Computed values

hybrid DFT (HSE06) gives Al1 Bi2 Ga2 Sb5 (R3m) a volume of 34.4 Å³/atom. MACE-MPA-0 (machine-learned potential) gives Ag1 Cd1 Li1 Se3 Si1 Te1 (P1) a volume of 27.1 Å³/atom. DFT (PBEsol) gives Al3 Ir1 Ni1 Ru1 (P3m1) a volume of 12.8 Å³/atom. optB88-vdW predicts that Hf1 P2 Ru2 (I4/mmm) has a volume of 14.9 Å³/atom. Experiment gives Sc2Si2O7 (C2/m) at ambient pressure a volume of 11.47 Å³/atom (diffraction). DFT (PBEsol) predicts that thortveitite (Sc₂Si₂O₇) (C2/m) (at p = 12 GPa) has a volume of 10.7 Å³/atom. BEEF-vdW predicts that RbScF2Cl2 (P4/mmm) has a volume of 24.5 Å³/atom. DFT (r2SCAN) gives InGaB2N4 (R3m) a volume of 9.5 Å³/atom. TM gives Al1 B1 N2 (P3m1) a volume of 8.2 Å³/atom. Experimentally, Hf3 N4 (I-43d) has a volume of 10.75 Å³/atom (diffraction). DFT (PBEsol) predicts that Hf3 N4 (C2/m) has a volume of 12.8 Å³/atom. DFT (r2SCAN) predicts that Cd2In3AlO8 (R-3m) has a volume of 13.0 Å³/atom. AM05 predicts that Ni1 Rh2 W1 (I4/mmm) has a volume of 13.1 Å³/atom. DFT (PBEsol) gives Al1 O8 Sc1 Ta2 (P2/m) a volume of 11.0 Å³/atom. Experiment gives Se1 Zn1 (F-43m) a volume of 22.76 Å³/atom (diffraction). LAK gives Se1 Zn1 (P4₂/mnm) a volume of 25.0 Å³/atom. HSEsol+SOC predicts that Ga1 Si1 Zr4 (I422) has a volume of 19.4 Å³/atom. DFT (r2SCAN) predicts that Ba1 Ga1 Pd1 Sr1 (R3m) (at p = 2 GPa) has a volume of 33.6 Å³/atom. DFT (PBEsol) gives Au6 F8 Sr1 (R3̄) a volume of 15.6 Å³/atom.